Calculated properties

HfZrTi2Si4 [Pm], +0.5% biaxial strain in the (001) plane
functional: GGA-PBEsol
calculated band gap: 0.00 eV

tetragonal MnFePt6 [P4/mmm], +0.8% biaxial strain in the (100) plane
functional: GGA-PBE
calculated band gap: 0.00 eV

trigonal AlB5N6 [P3m1]
functional: GGA-PBEsol
calculated band gap: 3.07 eV

hexagonal PdCu3InBi [P-6m2], at 8 GPa
functional: GGA-PBEsol
calculated band gap: 0.00 eV

monoclinic hafnium tetrachloride [P2/c], +2% uniaxial strain along [100], other dimensions held
functional: HSE06@PBE
calculated band gap: 5.48 eV

tetragonal BaCaHf2O6 [P4/mmm], on the lattice of SrCaHf2O6
functional: GGA-PBEsol
calculated band gap: 3.65 eV

VPO5 [C2/c]
functional: WC
calculated band gap: 1.26 eV

orthorhombic FeCo3 [Pmm2], -3% biaxial strain in the (010) plane
functional: r²SCAN
calculated band gap: 0.00 eV

hexagonal Al3Ta3N8 [P-6], at 15 GPa
functional: GLLB-SC
calculated band gap: 2.05 eV

spinel magnesium gallate [Fd-3m], -2% biaxial strain in the (001) plane
functional: WC
calculated band gap: 3.02 eV

hexagonal mercury sulfide [P6_3mc], +1.5% biaxial strain in the (0001) plane
functional: PBEsol+D3(BJ)
calculated band gap: 0.00 eV
experiment: unstrained HgS (P3221): band gap 2.0 eV

monoclinic Ta2MoReS8 [Cm], +2.4% biaxial strain in the (100) plane, other dimensions held
functional: PBE+D3(BJ)
calculated band gap: 0.00 eV

orthorhombic RuRhAl [Pmmm]
functional: AM05
calculated band gap: 0.00 eV

monoclinic W2Mo2SSe7 [Pm], +3% biaxial strain in the (001) plane
functional: LDA
calculated band gap: 0.57 eV

rhombohedral lanthanum aluminate [R-3c]
functional: AM05
calculated band gap: 3.97 eV
experiment: band gap 5.5 eV (rhombohedral perovskite, single crystal, 300 K, VUV optical absorption)

monoclinic AsSb3STe2Se3 [Cm]
functional: PBE+D3(BJ)
calculated band gap: 0.22 eV

hexagonal HfNbP2 [P-6m2], -0.75% uniaxial strain along [1-100]
functional: GGA-PBEsol
calculated band gap: 0.00 eV

orthorhombic La2ScNbO7 [Ama2]
functional: GGA-PBE
calculated band gap: 3.31 eV

Ge6SSe3Te2 [C2/m], at 3 GPa
functional: HSE06
calculated band gap: 0.15 eV

Cs2HgBiF6 [Fm-3m], at 3 GPa
functional: LAK
calculated band gap: 0.00 eV

monoclinic Na3AlP2 [C2/c], -4.5% biaxial strain in the (001) plane
functional: HSE06@PBE
calculated band gap: 2.29 eV

orthorhombic Cs2Pb2Br3I3 [Pmm2]
functional: HSE06@PBE
calculated band gap: 2.14 eV
experiment: Cs2Pb2Br3I3 (alloy, Pnma): band gap 2.17 eV (film, 295 K, optical absorption)

cubic Rb4ZrSe4 [P-43m], +1% biaxial strain in the (110) plane
functional: HSE06@PBE
calculated band gap: 3.56 eV

trigonal Sc2Ge2Te5 [P-3m1], +2.4% biaxial strain in the (0001) plane
functional: rev-vdW-DF2
calculated band gap: 0.72 eV

MnFeNi6 [P4/mmm], +1.6% uniaxial strain along [001]
functional: GGA-PBE
calculated band gap: 0.00 eV

cubic perovskite rubidium manganese fluoride, +2% biaxial strain in the (001) plane
functional: AM05
calculated band gap: 2.87 eV

aluminum phosphate tridymite [P6_3mc]
functional: GGA-PBE
calculated band gap: 5.31 eV
experiment: AlPO4 (phase not stated): optical gap 8.1 eV

tetragonal FeCo2Pd [P4/mmm]
functional: MS2
calculated band gap: 0.00 eV

tetragonal LaSc [P4/mmm]
functional: LDA
calculated band gap: 0.00 eV

hexagonal GeSi2C3 [P6_3mc]
functional: HSE06
calculated band gap: 2.81 eV

KCuZrS3 [Cmcm]
functional: LAK
calculated band gap: 0.94 eV
experiment: band gap 1.4 eV (powder, diffuse reflectance)

orthorhombic Na2Te3 [Cmce]
functional: PBE+D3
remark: doubtful: it relaxed to a cell whose proportions differ from the given one's by over 8%
calculated band gap: 0.50 eV